Calculated properties

Crystal & Symmetry & Theory & Result & measured \\
\hline
orthorhombic Ca₂CuSi & Amm2 & r²SCAN & density 2.96 g/cc; energy relative to the most stable decomposition products 61 meV per atom; atomization energy per atom 3.55 eV/atom; Fermi-level density of states 0.47 per eV per atom & - \\
BeRh2O4 & Fd-3m & HSE06 & calculated band-gap energy 3.03 eV & - \\
monoclinic ordered Hf₀.₅Ti₀.₅Se₂ & P2/m & optB86b-vdW & cell volume per atom 23.2 A^3/atom & - \\
tetragonal NdNi₂Si₂ & I4/mmm & r²SCAN & cell volume per atom 15.6 A^3/atom & volume = 15.53 Å³/atom (diffraction) \\